DFT results

With PBEsol+DMFT, we obtain for trigonal S$_{3}$Se$_{3}$V$_{2}$Zr in P3m1 a maximum PM-phase persistent d-shell moment of 0.884 μB, a largest equal-time local magnetic moment of any d shell of 1.954 μB and a quasiparticle mass enhancement of 1.769. Calculations on tetragonal germanium(IV) sulfide in I$\bar{4}$2d with BEEF-vdW yield a volume per atom of 25 Å³/atom. In the lab, it shows a volume of 22.88 Å³/atom (diffraction). With r2SCAN+SOC, we obtain for cubic CuNi in Pm$\bar{3}$m an average DOS within approximately ±0.2 eV of the Fermi level of 1.387 states/eV per atom, a maximum site-projected spin moment of 0.206 μB and a maximum magnitude of the site-projected orbital moment of 0.030 μB. With r2SCAN+rVV10, we obtain for orthorhombic CrPd$_{2}$Pt$_{8}$W in Fmmm a volume per atom of 15 Å³/atom. With r²SCAN, we obtain for orthorhombic AsPRu$_{4}$Si$_{2}$Sr$_{2}$ in Amm2 (-1% uniaxial strain along [010]) an a-axis length of 5.919 angstrom, a unit cell dimension b of 5.852 angstrom, a c of 10.57 angstrom, a ρ of 6.727 g/cm3, a mean NN distance of 2.517 angstrom and a min. P–1NN distance of 2.304 angstrom. With r²SCAN, we obtain for monoclinic CaN$_{4}$Sr in C2 a minimum optical phonon frequency ω$_{min}$ at the Γ point (imaginary modes negative) of 142.5 cm⁻¹. With HSE06, we obtain for tetragonal Au$_{6}$MoZn in P4/mmm a magnetization M of 0.5 Bohr magnetons per atom. With r²SCAN, we obtain for tetragonal Br$_{2}$Cs$_{2}$I$_{4}$S in I4/mmm (remark: doubtful) an ε$_{∞}$ (isotropic average) of 5.535 and a directionally averaged long-wavelength refractive index of 2.353. Calculations on tetragonal CuIn$_{5}$Y in P4/mmm with SevenNet-l3i5 (machine-learned potential) (remark: without LO-TO splitting) yield a highest-frequency Γ mode without LO–TO splitting of 112 cm⁻¹. With PBEsol, we obtain for post-perovskite MgGeO3 in Cmcm a volume per atom of 9 Å³/atom. In the lab, MgGeO3 (C2/c) shows a volume of 10.88 Å³/atom (293 K, diffraction). With r2SCAN+D3(BJ), we obtain for tetragonal S$_{4}$SrZn$_{3}$ in P4/mmm (remark: doubtful: the gap is so narrow that the bands may be crossed or inverted) a calculated smallest direct gap of 0.760 eV. Calculations on rhombohedral IrRbS$_{2}$ in R$\bar{3}$m (on the lattice of KIrS2) with r²SCAN yield a static dielectric constant of 9.